DFT results

SCAN run on MnPtSb [F-43m] finished: density of states within about 0.2 eV of the Fermi level = 0.331 states/eV per atom, mean Fermi velocity = 7.643 10⁵ m/s, spin polarisation near the Fermi level = 36.42 %, largest spin moment on one atom = 4.043 μB [measured: ordered moment 4.02 μB (for Mn, the spin part alone, by x-ray magnetic circular dichroism)]